Within evGW0@PBEsol, Al6As5Sb [P-4m2, no. 115] is found to have a calculated minimum direct band gap of 1.701 eV.
Within HSE, SnLaRbBr6 [P312, no. 149] is found to have a calculated minimum direct band gap of 4.274 eV.
Within HSE, Zn3MgO4 [P-4m2, no. 115] (+2% biaxial strain in the (001) plane) is found to have a calculated minimum direct band gap of 2.884 eV. In experiments on Mg0.25Zn0.75O (alloy, wurtzite, P63mc), the band gap is 3.8 eV (film, 300 K, optical absorption).
Within LMBJ, Zn4Hg2TeSSe4 [C2, no. 5] is found to have a calculated minimum direct band gap of 1.540 eV.
Cu3AsS4 [I-42m, no. 121] (+3% uniaxial strain along [100]) was studied in HSE (remark: doubtful), where its calculated minimum direct band gap equals 1.197 eV. Experimentally, unstrained Cu3AsS4 (I-42m) has a band gap of 1.2 eV.
Ga2In5P3As4 [R3m, no. 160] was studied in r²SCAN50, where its calculated minimum direct band gap equals 2.782 eV.
TaTlK2Se4 [I-42m, no. 121] was studied in GGA-PBEsol, where its calculated minimum direct band gap equals 2.048 eV.
Within B3LYP, Hg2Cd3MgS6 [P3m1, no. 156] is found to have a calculated minimum direct band gap of 1.501 eV.